Task: estimate the PBEsol result for α-CsCl [Pm-3m].
Answer: volume 33.7 Å³/atom
In the lab, CsCl (Pm-3m) shows a volume of 34.84 Å³/atom (diffraction).

Q: What does PET-OMAD-S (machine-learned potential) give for zinc-blende BeS [F-43m, #216]?
A: The volume is 14.2 Å³/atom.

Q: What does PBEsol give for trigonal ordered Ga0.5In0.5N [P3m1, #156] (remark: doubtful)?
A: The lattice thermal conductivity along the c axis at 300 K is 68.25 W/(m K).

Task: estimate the PBE+D3(BJ) result for 1T-SnS2 (at 1.5 GPa).
Answer: bulk modulus 49 GPa
When SnS2 (berndtite, P-3m1) is measured, the bulk modulus is 29 GPa (single crystal, isothermal, linear P-V fit to 5 GPa, static compression).

Q: What does PBEsol give for tetragonal TaP [I4_1md, #109] (at 2 GPa)?
A: The volume is 15.3 Å³/atom.

Q: What does PBEsol give for tetragonal BeZnS2 [P-4m2, #115] (-3.6% axial strain in the [100] direction) (remark: without LO-TO splitting)?
A: The highest zone-center phonon is 584 cm-1.

Task: estimate the MACE-MPA-0 (machine-learned potential) result for MgCN2 [R-3m].
Answer: volume 11.5 Å³/atom

Task: estimate the vdW-DF-C09 result for tetragonal Sr2ZnN2 [I4/mmm, #139] ((001) plane strained biaxially by +0.75%).
Answer: volume 18.6 Å³/atom
Experiment gives unstrained Sr2ZnN2 (I4/mmm) a volume of 19.24 Å³/atom (diffraction).

Q: What does PBE give for trigonal AlWCO [P3m1, #156]?
A: The density of states within about 0.2 eV of the Fermi level is 0.442 states/eV per atom and the mean Fermi velocity is 3.107 10⁵ m/s.

Q: What does r2SCAN+rVV10 give for LaB6 [Pm-3m]?
A: The density of states within about 0.2 eV of the Fermi level is 0.121 states/eV per atom.

Q: What does MACE-MPA-0 (machine-learned potential) give for tetragonal TiPdSi [P4/nmm, #129]?
A: The bulk modulus is 129 GPa.

Q: What does HSE06 give for ZnTe [F-43m] (+3% uniaxial strain along [111], other dimensions held)?
A: The theoretical band gap is 2.05 eV.
Experiment gives unstrained ZnTe (F-43m) a band gap of 2.26 eV (298 K).

Q: What does PBEsol give for Hg2ZnTe3 [I-4m2]?
A: The formation energy is -0.21 eV/atom.

Task: estimate the PBEsol result for rhombohedral ScGaAl2N4 [R3m, #160].
Answer: hole mass (harmonic mean over directions) 0.680 m_e, shear modulus (Hill average) 158.0 GPa, Young's modulus (Hill average) 388.4 GPa, elastic constant C11 494.7 GPa and elastic constant C12 131.3 GPa

Q: What does PBEsol give for AlB2-type ScB2 (at 15 GPa)?
A: The elastic constant C13 is 120.8 GPa, the elastic constant C33 is 459.9 GPa, the elastic constant C44 is 236.0 GPa, the Poisson's ratio (Hill average) is 0.149, the longitudinal speed of sound in a polycrystal is 11.94 km/s and the transverse speed of sound in a polycrystal is 7.669 km/s.

Task: estimate the r2SCAN result for B11 TiAg [P4/nmm, #129] ((001) plane strained biaxially by +1.5%).
Answer: density of states within about 0.2 eV of the Fermi level 0.400 states/eV per atom, Drude plasma energy (mean over directions) 4.249 eV, Drude plasma energy (in the basal plane) 4.728 eV, Drude plasma energy (along c) 3.073 eV, resistivity times mean free path, ρλ (mean over directions) 19.80 10⁻¹⁶ Ω m² and resistivity times mean free path, ρλ (in the basal plane) 16.88 10⁻¹⁶ Ω m²

Q: What does PBEsol give for B2 ScAg [Pm-3m, #221] (at 10 GPa)?
A: The density of states within about 0.2 eV of the Fermi level is 0.812 states/eV per atom, the mean Fermi velocity is 4.580 10⁵ m/s, the Drude plasma energy (mean over directions) is 5.335 eV and the resistivity times mean free path, ρλ (mean over directions) is 9.157 10⁻¹⁶ Ω m².

Q: What does r2SCAN give for rhombohedral VWCP [R3m, #160]?
A: The theoretical band gap is 0.00 eV.

Task: estimate the r2SCAN result for zinc-blende SiC (-2.4% axial strain in the [110] direction).
Answer: electron effective mass 0.29 m_e
In experiments on unstrained SiC (3C, F-43m), the electron mass is 0.32 m_e (conductivity).

Q: What does PW91 give for calcite CaCO3 [R-3c]?
A: The electron effective mass is 1.90 m_e.

Q: What does PBE give for CuAu-ordered GaAlN2 [P-4m2] (remark: without LO-TO splitting)?
A: The highest zone-center phonon is 673 cm-1.

Task: estimate the PBE result for high-pressure rhombohedral KO3Cl.
Answer: volume 18.0 Å³/atom
Experiment gives KO3Cl (P21/m) a volume of 17.05 Å³/atom (diffraction).

Q: What does LDA give for tetragonal ordered Sc0.5Al0.5N [P-4m2, #115] (+1.5% (100) biaxial strain, out-of-plane dimension fixed)?
A: The hole mass (harmonic mean over directions) is 1.882 m_e.

Task: estimate the PET-OMAD-S (machine-learned potential) result for zinc-blende MgTe.
Answer: shear modulus (Hill average) 9.01 GPa, Young's modulus (Hill average) 25.16 GPa, elastic constant C11 46.60 GPa, elastic constant C12 37.23 GPa, elastic constant C44 13.94 GPa and highest zone-centre vibration of the computed cell 273.2 cm⁻¹

Task: estimate the r2SCAN result for hexagonal AlWRuC [P-6m2, #187].
Answer: volume 12.2 Å³/atom

Q: What does PET-OMAD-S (machine-learned potential) give for L12 Pt3Sc?
A: The volume is 15.4 Å³/atom.
Experiment gives it a volume of 15.45 Å³/atom (diffraction).

Task: estimate the PBEsol result for rhombohedral Y2ScInN4 [R-3m, #166].
Answer: static dielectric constant 52.1

Q: What does r2SCAN give for omega-phase Hf?
A: The density of states within about 0.2 eV of the Fermi level is 0.701 states/eV per atom, the mean Fermi velocity is 3.439 10⁵ m/s, the shear modulus (Hill average) is 69.58 GPa, the Young's modulus (Hill average) is 172.9 GPa, the elastic constant C11 is 208.6 GPa and the elastic constant C12 is 74.24 GPa.
When Hf (P63/mmc) is measured, the shear modulus is 55.8 GPa (polycrystal, 293 K) and the Young's modulus is 141 GPa (97.0 wt% Hf, 2.8 wt% Zr).

Task: estimate the GW (G0W0@PBE) result for rhombohedral RbCl [R-3m, #166].
Answer: theoretical band gap 7.67 eV
Experimentally, RbCl (rocksalt, Fm-3m) has a band gap of 8.2 eV (80 K, direct, Γ15(3/2)-Γ1 interband threshold, optical absorption).

Q: What does MEAM (force field) give for fcc Ca (sheared by +3% between the [001] and [110] axes)?
A: The energy relative to the unstrained cell is 1.234 meV/atom and the shear stress is 0.303 GPa.

Q: What does PBEsol give for tetragonal CaPd2Si2 [I4/mmm, #139] (fixed CaNi2Si2 cell)?
A: The resistivity times mean free path, ρλ (along c) is 10.61 10⁻¹⁶ Ω m².

Q: What does GW (G0W0@PBEsol) give for wurtzite AlN [P63mc]?
A: The theoretical smallest direct gap is 5.765 eV.
Experiment gives it a band gap of 6.2 eV (adamantine, 300 K).